tetragonal ordered ZnS0.8Se0.2 (space group I-4m2) ((001) biaxial strain, ε = -2.4%) was studied in HSEsol, where its computed direct gap Eg,dir equals 2.928 eV.
Within PBE, rhombohedral AgHF2 (space group R-3m) is found to have a computed direct gap Eg,dir of 1.700 eV.
Within r2SCAN, orthorhombic Ta2O5 (space group Cmmm) is found to have a computed direct gap Eg,dir of 3.278 eV. As measured, Ta2O5 (Amm2) has a band gap of 4.0 eV (powder, diffuse reflectance).
trigonal CdGe2Cl6 (space group P-3m1) was studied in HSE06@PBE, where its computed direct gap Eg,dir equals 3.715 eV.
Within MS2, In3AlSb4 (space group P3m1) is found to have a computed direct gap Eg,dir of 0.390 eV.
monoclinic AlBN2 (space group Cm) was studied in HSE06@PBE, where its computed direct gap Eg,dir equals 4.161 eV.
trigonal In2AlAs3 (space group P3m1) was studied in PBE (remark: doubtful: the gap is so narrow that the bands may be crossed or inverted), where its computed direct gap Eg,dir equals 0.103 eV.
trigonal TiSi3C4 (space group P3m1) (at 4.5 gigapascals) was studied in PBE, where its computed direct gap Eg,dir equals 1.424 eV.
Within PBEsol, trigonal ordered Ge0.625Si0.375 (space group P3m1) (at 1.5 gigapascals) is found to have a computed direct gap Eg,dir of 0.477 eV.
Within HSE06@PBE, orthorhombic PbMg4Se5 (space group Imm2) is found to have a computed direct gap Eg,dir of 2.290 eV.
Within PBE, trigonal Sc2CS (space group P3m1) ((0001) biaxial strain, ε = -2.25%) is found to have a computed direct gap Eg,dir of 1.150 eV.
Within HSE06@PBE, triclinic BiSbSeTe2 (space group P1) is found to have a computed direct gap Eg,dir of 0.463 eV.